Calculated properties

formula & space group & case & method & remark & result & experiment \\
\hline
BaAu5 & P6/mmm & - & PET-OMAD-S (machine-learned potential) & - & volume 21 Å³ per atom & volume = 21.23 Å³/atom (diffraction) \\
Heusler Co$_{2}$FeGe & Fm$\bar{3}$m & - & DFT (PBE) & without LO-TO splitting & top optical phonon 239 cm⁻¹ & - \\
GaInO$_{3}$ & Cm & +3% [010] uniaxial strain, lateral dimensions fixed & DFT (PBEsol) & - & mean electron mass 0.17 electron masses & - \\
SnGe3S4 & Pm & - & rSCAN & doubtful: it includes the strain energy of another functional's geometry & energy of formation -0.3 eV per atom & - \\
Co$_{3}$Mo & Pm$\bar{3}$m & - & DFT-LDA & - & density of states within about 0.2 eV of the Fermi level 0.969 states/eV per atom; mean Fermi velocity 2.300 10⁵ m/s; largest spin moment on one atom 0.000 μB & - \\
RhPtO4 & Pmmm & -1.2% biaxial strain in the (001) plane & DFT (PBE) & - & lattice constant a 3.129 Å; lattice constant b 6.367 Å; lattice constant c 6.502 Å; density 9.280 g/cm³; mean distance to the nearest neighbour 1.976 Å; shortest distance from Rh to its first shell of neighbours 1.957 Å & - \\
V$_{2}$Nb$_{3}$TaN$_{6}$ & P3m1 & under biaxial strain of -0.75% in the (0001) plane & r2SCAN meta-GGA & - & strain normal to the (0001) plane 0.257 % & - \\
Cr3GaB4 & Pmmm & - & DFT-LDA & - & energy of formation -0.4 eV per atom & - \\
AlCoAg & R3m & - & SevenNet-l3i5 (machine-learned potential) & - & bulk modulus 132 GPa & - \\
PbTaO3Se & Amm2 & - & DFT (PBE) & - & density of states within about 0.2 eV of the Fermi level 0.513 states/eV per atom & - \\
SnCdSTe & R3m & - & MACE-MPA-0 (machine-learned potential) & - & energy of formation -0.4 eV per atom & - \\
Sn$_{4}$As & I4/mmm & lattice parameters set to Bi$_{4}$As values & DFT (PBE) & - & mean distance from the Sn site to its first shell of neighbours 3.474 Å & - \\